DFT results

According to r²SCAN+rVV10, lead tin oxide (PbSn3O4) in #25 has a computed minimum direct energy gap of 2.084 eV.

At the HSE06@PBE level, w-BN(11-20) (t_film = 7.7 Å) shows a computed minimum direct energy gap of 5.728 eV. As measured, BN (hexagonal (layered), P63/mmc) has a smallest direct gap of 6.42 eV (film, 300 K, photocurrent excitation spectroscopy).